Rb2TlScBr6 [Fm-3m]
functional: G0W0 with spin-orbit coupling
computed Eg: 5.24 eV

zinc-blende InSb
functional: r²SCAN+rVV10
average volume per atom: 34.7 Å3/atom
experiment: volume 34.12 Å³/atom (diffraction)

CoZn2Al2 [I4/mmm]
functional: DFT-r2SCAN
ρ_calc: 6.05 g/cm³
cohesive energy (E_coh): 3.13 eV/atom
DOS at the Fermi level: 0.356 per eV per atom

ErNi4P2 [P4_2/mnm]
functional: DFT-r2SCAN
average volume per atom: 12.5 Å3/atom

Sr2VWO6 [I4/m]
functional: DFT-HSE06
computed Eg^dir: 1.45 eV
ρ_calc: 6.78 g/cm³

Ca2ThSe6 [I4_1/amd], spin polarization neglected
functional: r²SCAN+rVV10
average volume per atom: 26.2 Å3/atom

double perovskite Pr2NiMnO6
functional: DFT-r2SCAN
modulus of rigidity: 83 GPa
tensile modulus: 216 GPa

bracewellite (CrO(OH))
functional: r²SCAN+U
net spin moment: 0.75 Bohr magnetons per atom

Ca2CuCoO4 [P4/mmm]
functional: r²SCAN+U
ρ_calc: 4.67 g/cm³
ΔE vs. competing phases: 62 meV/atom
DOS at the Fermi level: 0.05 per eV per atom

Mg(N3)2 [Ama2]
functional: DFT-r2SCAN
net spin moment: 0.00 Bohr magnetons per atom

CuPtF6 [P-1]
functional: DFT-PBE
formation energy from the elements: -1.41 eV/atom

NaY(PO4)F [C2/m]
functional: DFT-r2SCAN
formation energy from the elements: -3.21 eV/atom

inverse spinel Mg2TiO4 [Imma]
functional: DFT-r2SCAN
average volume per atom: 10.7 Å3/atom

Ca5Ti2N6 [Cm]
functional: DFT-r2SCAN
net spin moment: 0.00 Bohr magnetons per atom

RbPdAuCl4 [P2_1/c]
functional: DFT-r2SCAN
average volume per atom: 28.6 Å3/atom

FeGeO3(OH) [Pmn2_1]
functional: r²SCAN+U
bulk modulus B0: 185 GPa